DFT results

Calculations on SiP2 (space group Pmc21) with r2SCAN+rVV10 yield a volume of 21.3 Å³ per atom. Experiment gives SiP2 (Pa-3) a volume of 15.36 Å³/atom (diffraction).